First-principles data

crystal, space group, case, functional, remark, result, expt.
Ir3Rh, -, "(111) surface slab, t ≈ 9 Å, outermost Rh atoms replaced with Zr", HSE06, -, calculated bandgap 0.00 eV, -
Mn, P63/mmc, -, MACE-MPA-0 (machine-learned potential), -, average volume per atom 11.1 A^3/atom, "Mn (I-43m): volume 12.21 Å³/atom (298 K, diffraction)"
ordered Hg0.5Zn0.5Te, Pna21, "(100) facet, 3.8 Å thin film", PET-OMat-S+D3(BJ) (machine-learned potential), -, surface energy γ 0.30 J/m², -
MnPt4Zn3, Pmmm, -, r2SCAN+rVV10, -, average DOS within approximately ±0.4 eV of the Fermi level 0.230 states/eV per atom; electron spin polarization in an energy window around EF -5.97 %; largest on-site spin moment 4.154 μ_B, -
Sr2HfBiO6, P21/c, -, r2SCAN, -, unit-cell edge length a 5.860 Å; cell length b 5.972 Å; lattice parameter c 10.18 Å; ρ 7.498 g/cm^3; mean NN distance 2.182 Å; lattice parameter β (conventional cell) 125.1 degrees, -
GeSe, Imm2, "(100) surface, 11.3 Å film", PBEsol, -, calculated bandgap 0.70 eV, "bulk GeSe (orthorhombic, Pnma): band gap 1.14 eV (single crystal)"
Hf3S2SeTe3, -, "Vac(Se)⁰ defect in a sheet, supercell size: 36 atoms", HSE12, "doubtful: the k-mesh, or the interpolation on it, may be too coarse", calculated maximum bandgap in the neighbourhood of the Fermi energy 0.655 eV; net μ_spin per cell 2 μ_B; largest on-site spin moment 0.128 μ_B, -
NbW4Mo, Amm2, -, PBEsol, without LO-TO splitting, maximum zone-center phonon frequency (no LO-TO splitting) 262 cm⁻¹, -